Q: What does DFT (PBE) give for AlP2 (space group P6/mmm)?
A: The theoretical density is 3.110 g/cm^3, the average nearest-neighbor distance is 2.533 angstrom, the a is 4.091 angstrom, the lattice parameter c is 3.276 angstrom and the mean P-site bond distance (CN = 3) is 2.362 angstrom.

Task: estimate the DFT-LDA result for MgSc (space group Pm-3m).
Answer: theoretical density 2.662 g/cm^3, average nearest-neighbor distance 3.039 angstrom, a 3.509 angstrom and mean Sc-site bond distance (CN = 8) 3.039 angstrom
Experiment gives it a = 3.597 Å (CsCl type, stoichiometric composition).

Q: What does DFT (PBEsol) give for IrCu2Al3 (space group Fmm2)?
A: The theoretical density is 8.016 g/cm^3, the average nearest-neighbor distance is 2.463 angstrom, the a is 4.672 angstrom, the b-axis length is 9.304 angstrom, the lattice parameter c is 7.630 angstrom and the mean Ir-site bond distance (CN = 13) is 2.770 angstrom.

Q: What does DFT-LDA give for CoVS4 (space group Cmmm)?
A: The theoretical density is 4.295 g/cm^3, the average nearest-neighbor distance is 2.204 angstrom, the a is 7.417 angstrom, the b-axis length is 7.559 angstrom, the lattice parameter c is 3.284 angstrom and the mean Co-site bond distance (CN = 6) is 2.188 angstrom.

Task: estimate the DFT (PBE) result for Co2Pd2SiGe (space group Pm).
Answer: theoretical density 9.068 g/cm^3, average nearest-neighbor distance 2.354 angstrom, a 5.672 angstrom, b-axis length 3.786 angstrom, lattice parameter c 7.357 angstrom and β angle of the conventional unit cell 90.16 °

Q: What does DFT (PBE) give for NiMgZn2 (space group P4/mmm)?
A: The theoretical density is 6.065 g/cm^3, the average nearest-neighbor distance is 2.609 angstrom, the a is 3.124 angstrom, the lattice parameter c is 5.995 angstrom and the mean Mg-site bond distance (CN = 12) is 2.890 angstrom.

Q: What does r2SCAN meta-GGA give for InI (space group Fm-3m)?
A: The theoretical density is 4.729 g/cm^3, the average nearest-neighbor distance is 3.488 angstrom, the a is 6.976 angstrom and the minimum pair distance r_min around In sites is 3.488 angstrom.
Experimentally, InI (Cmcm) has a density of 5.32 g/cm³.

Task: estimate the r²SCAN+D3(BJ) result for CdSnO2 (space group P4mm).
Answer: theoretical density 6.542 g/cm^3, average nearest-neighbor distance 2.186 angstrom, a 3.887 angstrom, lattice parameter c 4.421 angstrom and mean Cd-site bond distance (CN = 4) 2.233 angstrom

Q: What does DFT (PBEsol) give for CdMnO2 (space group P3m1)?
A: The theoretical density is 5.685 g/cm^3, the average nearest-neighbor distance is 2.079 angstrom, the a is 3.494 angstrom, the lattice parameter c is 16.52 angstrom and the mean Mn-site bond distance (CN = 4) is 2.052 angstrom.

Task: estimate the DFT (PBEsol) result for CoMg5O6 (space group P3m1).
Answer: theoretical density 3.262 g/cm^3, average nearest-neighbor distance 1.966 angstrom, a 3.279 angstrom, lattice parameter c 15.11 angstrom and mean Mg-site bond distance (CN = 4) 1.973 angstrom

Task: estimate the DFT (PBE) result for In5BN6 (space group Cm).
Answer: theoretical density 6.680 g/cm^3, average nearest-neighbor distance 1.922 angstrom, a 5.859 angstrom, b-axis length 10.27 angstrom, lattice parameter c 5.834 angstrom and β angle of the conventional unit cell 108.6 °

Q: What does r2SCAN meta-GGA give for CsPbBrI2 perovskite (space group P4/mmm)?
A: The theoretical density is 4.668 g/cm^3, the average nearest-neighbor distance is 3.325 angstrom, the a is 6.367 angstrom, the lattice parameter c is 5.912 angstrom and the mean Pb-site bond distance (CN = 6) is 3.108 angstrom.

Task: estimate the DFT (PBEsol) result for Hf2GeO6 (space group I4/mmm).
Answer: theoretical density 9.552 g/cm^3, average nearest-neighbor distance 2.137 angstrom, a 3.505 angstrom, lattice parameter c 14.87 angstrom and mean Ge-site bond distance (CN = 8) 2.119 angstrom

Q: What does DFT (PBEsol) give for HfFe2 (space group Fd-3m)?
A: The theoretical density is 11.82 g/cm^3, the average nearest-neighbor distance is 2.574 angstrom, the a is 6.884 angstrom and the mean Fe-site bond distance (CN = 6) is 2.434 angstrom.
Experimentally, it has a = 7.02 Å.

Task: estimate the DFT (PBEsol) result for CaMg2PBi (space group P3m1).
Answer: theoretical density 4.347 g/cm^3, average nearest-neighbor distance 2.755 angstrom, a 4.471 angstrom, lattice parameter c 7.251 angstrom and mean P-site bond distance (CN = 7) 2.836 angstrom

Q: What does r2SCAN meta-GGA give for ZrSiGe2 (space group P-4m2)?
A: The theoretical density is 4.384 g/cm^3, the average nearest-neighbor distance is 2.485 angstrom, the a is 4.002 angstrom, the lattice parameter c is 6.256 angstrom and the mean Zr-site bond distance (CN = 4) is 2.664 angstrom.

Task: estimate the DFT (PBE) result for ordered Ga0.5Al0.5P (space group Pmn21).
Answer: theoretical density 3.158 g/cm^3, average nearest-neighbor distance 2.381 angstrom, a 3.895 angstrom, b-axis length 7.789 angstrom, lattice parameter c 5.499 angstrom and mean P-site bond distance (CN = 4) 2.384 angstrom

Task: estimate the DFT (PBE) result for CoAl2O4 (space group Fd-3m).
Answer: theoretical density 4.316 g/cm^3, average nearest-neighbor distance 1.937 angstrom, a 8.166 angstrom and mean Co-site bond distance (CN = 4) 1.970 angstrom
In the lab, it shows a density of 4.37 g/cm³ (cubic) and a = 8.105 Å (spinel).

Task: estimate the DFT (PBEsol) result for PbMgSe2 (space group R-3m).
Answer: theoretical density 6.642 g/cm^3, average nearest-neighbor distance 2.837 angstrom, a 4.074 angstrom, lattice parameter c 20.32 angstrom and mean Mg-site bond distance (CN = 6) 2.770 angstrom

Q: What does DFT (PBEsol) give for ScNiP (space group F-43m)?
A: The theoretical density is 5.056 g/cm^3, the average nearest-neighbor distance is 2.430 angstrom, the a is 5.613 angstrom and the mean P-site bond distance (CN = 4) is 2.430 angstrom.

Q: What does r2SCAN meta-GGA give for In2NAs (space group Cm)?
A: The theoretical density is 6.197 g/cm^3, the average nearest-neighbor distance is 2.325 angstrom, the a is 14.53 angstrom, the b-axis length is 3.899 angstrom, the lattice parameter c is 9.374 angstrom and the β angle of the conventional unit cell is 105.4 °.

Task: estimate the DFT (PBE) result for RbLiSO4 (space group P63).
Answer: theoretical density 2.849 g/cm^3, average nearest-neighbor distance 1.776 angstrom, a 5.327 angstrom, lattice parameter c 8.940 angstrom and mean Rb-site bond distance (CN = 9) 3.075 angstrom

Q: What does DFT (PBEsol) give for stannite Cu2ZnGeSe4 (space group I-42m)?
A: The theoretical density is 5.620 g/cm^3, the average nearest-neighbor distance is 2.389 angstrom, the a is 5.562 angstrom, the lattice parameter c is 11.10 angstrom and the mean Se-site bond distance (CN = 4) is 2.407 angstrom.
Experimentally, it has a density of 5.54 g/cm³ (tetragonal stannite, calculated from X-ray cell) and a = 5.606 Å (reported as stannite, Cu/Zn disorder likely, X-ray diffraction).

Q: What does DFT (PBEsol) give for HfSnGeSiSe8 (space group P2)?
A: The theoretical density is 6.195 g/cm^3, the average nearest-neighbor distance is 2.430 angstrom, the a is 6.098 angstrom, the b-axis length is 14.70 angstrom, the lattice parameter c is 6.157 angstrom and the β angle of the conventional unit cell is 91.12 °.

Task: estimate the DFT (PBEsol) result for ZrWNbC3 (space group P3m1).
Answer: theoretical density 9.967 g/cm^3, average nearest-neighbor distance 2.219 angstrom, a 3.167 angstrom, lattice parameter c 7.751 angstrom and mean Nb-site bond distance (CN = 6) 2.232 angstrom

Task: estimate the DFT (PBEsol) result for ordered AlSb0.8As0.2 (space group R3m).
Answer: theoretical density 4.129 g/cm^3, average nearest-neighbor distance 2.605 angstrom, a 4.295 angstrom, lattice parameter c 52.63 angstrom and mean Al-site bond distance (CN = 4) 2.632 angstrom

Task: estimate the DFT (PBEsol) result for 1T-NiTe2.
Answer: theoretical density 7.975 g/cm^3, average nearest-neighbor distance 2.564 angstrom, a 3.831 angstrom, lattice parameter c 5.142 angstrom and mean Ni-site bond distance (CN = 6) 2.564 angstrom
Experiment gives NiTe2 (P-3m1) a density of 7.575 g/cm³ (melonite, X-ray density) and a = 3.855 Å (CdI2 type).

Q: What does DFT (PBE) give for B2PN (space group P-4m2)?
A: The theoretical density is 3.150 g/cm^3, the average nearest-neighbor distance is 1.741 angstrom, the a is 2.907 angstrom, the lattice parameter c is 4.155 angstrom and the mean B-site bond distance (CN = 4) is 1.792 angstrom.

Q: What does DFT (PBE) give for Sc5Si3 (space group P63/mcm)?
A: The theoretical density is 3.262 g/cm^3, the average nearest-neighbor distance is 2.750 angstrom, the a is 7.897 angstrom, the lattice parameter c is 5.827 angstrom and the mean Si-site bond distance (CN = 11) is 2.968 angstrom.
In experiments on it, the density is 3.3 g/cm³ (Mn5Si3 type) and a = 7.861, c = 5.812 Å (Mn5Si3 type).

Task: estimate the DFT (PBE) result for In2GaP3 (space group Cmc21).
Answer: theoretical density 4.448 g/cm^3, average nearest-neighbor distance 2.450 angstrom, a 12.29 angstrom, b-axis length 7.096 angstrom, lattice parameter c 6.719 angstrom and mean P-site bond distance (CN = 4) 2.515 angstrom

Q: What does DFT (PBE) give for ordered In0.2Ga0.8Sb (space group Imm2)?
A: The theoretical density is 5.325 g/cm^3, the average nearest-neighbor distance is 2.707 angstrom, the a is 4.457 angstrom, the b-axis length is 22.28 angstrom, the lattice parameter c is 6.295 angstrom and the mean Sb-site bond distance (CN = 4) is 2.730 angstrom.

Task: estimate the DFT (PBE) result for InSb-I (-2% uniaxial strain along [110]).
Answer: theoretical density 5.429 g/cm^3, average nearest-neighbor distance 2.859 angstrom, smallest first-neighbour distance of antimony 2.859 angstrom, longest Sb–X distance (X = first-shell neighbor) 2.871 angstrom and average lateral strain 0.537 %
In the lab, unstrained InSb (F-43m) shows a density of 5.8 g/cm³.